Computed values

PET-OMat-S (machine-learned potential) predicts that VHfC [Pmn2₁] has a shear modulus (Hill average) of 101.0 GPa, a Young's modulus (Hill average) of 257.3 GPa, a Poisson's ratio (Hill average) of 0.274, a longitudinal speed of sound in a polycrystal of 5.757 km/s, a transverse speed of sound in a polycrystal of 3.213 km/s and an elastic Debye temperature of 445.5 K.

optB88-vdW gives Hf4SbAs3Bi4 [I4mm] (remark: doubtful) a density of states within about 0.4 eV of the Fermi level of 0.266 states/eV per atom.

r2SCAN meta-GGA gives Mg₅S₃Se₂ [Cm] (-2.4% biaxial strain in the (001) plane) an energy relative to the unstrained cell of 6.139 meV/atom and a mean in-plane stress, positive in tension of -1.723 GPa.

DFT-LDA gives KCsS [P63/mmc] a volume of 30.9 Å³ per atom.

DFT (PBEsol) gives Al₆ZrY₂ [P6/mmm] a resistivity at 300 K of 17.3 μΩ cm.

DFT-LDA predicts that HgPbNa₂Cl₆ [R3] has a mean electron effective mass of 0.96 electron masses.

DFT (PBEsol) predicts that TiW₂NbC₄ [Cmm2] (remark: without LO-TO splitting) has a highest zone-center phonon frequency of 641 cm⁻¹.

r2SCAN meta-GGA gives TiTaSi₂ [Amm2] a density of 7.951 g/cm³, a mean distance to the nearest neighbour of 2.471 Å, a lattice constant a of 3.678 Å, a lattice constant b of 3.465 Å, a lattice constant c of 9.341 Å and a mean distance from the Ta site to its 7 nearest neighbours of 2.632 Å.

r2SCAN+rVV10 predicts that Rb₃HCl₂ [P3̄m1] has a volume of 32.4 Å³ per atom.

HSE06 hybrid DFT gives Na₂K₃RbAs₂ [P3m1] (-1% uniaxial strain along [11-20]) a volume of 33.5 Å³ per atom.

SevenNet-0 (machine-learned potential) gives Cd2Pb2SSe3 [P3m1] a volume of 33.2 Å³ per atom.

DFT-LDA predicts that CdNaP [P4/nmm] has a shear modulus (Hill average) of 22.21 GPa, a Young's modulus (Hill average) of 57.54 GPa, an elastic constant C11 of 100.3 GPa, an elastic constant C12 of 15.70 GPa and an elastic constant C13 of 26.93 GPa.

r2SCAN meta-GGA gives CuV₂Si [P4/mmm] a density of states within about 0.2 eV of the Fermi level of 0.528 states/eV per atom, a Drude plasma energy (mean over directions) of 4.822 eV, a Drude plasma energy (in the basal plane) of 5.080 eV, a Drude plasma energy (along c) of 4.261 eV, a resistivity times mean free path, ρλ (mean over directions) of 10.59 10⁻¹⁶ Ω m² and a resistivity times mean free path, ρλ (in the basal plane) of 9.746 10⁻¹⁶ Ω m².

HSE06 hybrid DFT predicts that CdHOBr [P63mc] has a calculated smallest direct gap of 2.876 eV.

DFT-LDA gives AlCoIrZr [F4̄3m] a volume of 14.3 Å³ per atom.

r2SCANh predicts that CoAuNa₂O₄ [Pm] has a largest spin moment on one atom of 1.707 μB.

DFT (PBEsol) predicts that AlN [R3m] (remark: without LO-TO splitting) has a highest zone-center phonon frequency of 844 cm⁻¹. Experimentally, AlN (F-43m) has a highest zone-centre phonon of 646 cm⁻¹ (film, infrared spectroscopic ellipsometry).

DFT-LDA gives RhAg₂CsF₆ [R3̄] a shear modulus (Hill average) of 9.99 GPa, a Young's modulus (Hill average) of 27.99 GPa, an elastic constant C11 of 95.11 GPa, an elastic constant C12 of 77.28 GPa and an elastic constant C13 of 40.68 GPa.

r2SCAN meta-GGA predicts that AuTi₃N [Pm3̄m] (+3% biaxial strain in the (001) plane, other dimensions held) has a density of states within about 0.2 eV of the Fermi level of 0.627 states/eV per atom, a spin polarisation near the Fermi level of 47.45 %, a largest spin moment on one atom of 0.327 μB, an energy relative to the unstrained cell of 28.98 meV/atom and a mean in-plane stress, positive in tension of 10.86 GPa.

DFT (PBEsol) gives GePbSi₃C₄Sn [P1] a formation energy of 0.43 eV per atom.

BLYP gives Sr2Se3 [I41md] (at 3 GPa) a calculated band gap of 0.24 eV.

Stillinger-Weber (force field) predicts that Cd₇S₂Se₂Te₃ [R3m] has an elastic constant C44 of 24.76 GPa, a Poisson's ratio (Hill average) of 0.274, a longitudinal speed of sound in a polycrystal of 3.849 km/s, a transverse speed of sound in a polycrystal of 2.148 km/s and an elastic Debye temperature of 230.8 K.

HSE06 hybrid DFT gives SrCu2Al [C2/m] (remark: doubtful: the k-mesh, or the interpolation on it, may be too coarse) a density of states within about 0.4 eV of the Fermi level of 0.447 states/eV per atom.

r2SCAN meta-GGA predicts that Ga2AlAsSe2S [Cm] has a hole mass (harmonic mean over directions) of 0.630 m_e, a highest zone-centre vibration of the computed cell of 496.4 cm⁻¹ and an energy of mixing from Ga2AlAsSe3 and Ga2AlAsS3 in the Cm structure of -8.032 meV/atom.